First-principles data

When Sr7La5Os4O24 (space group P1) is calculated with DFT (r2SCAN), the largest atomic moment is 1.30 μB, the magnetisation is 0.00 T, the size of the spin polarisation at Fermi level is 5 % and the lead of parallel spins over the best other order is -10 meV per magnetic atom.
We ran DFT (r2SCAN) on NdMnGe (space group P4/nmm, No. 129) (remark: 4f moments left out) and found that its largest atomic moment is 3.90 μB, its magnetisation is 0.00 T, its size of the spin polarisation at Fermi level is 0.00 % and its lead of parallel spins over the best other order is -171 meV per magnetic atom. In the lab, it shows an ordered moment of 3.17 μB (for Mn, 2 K, neutron powder diffraction).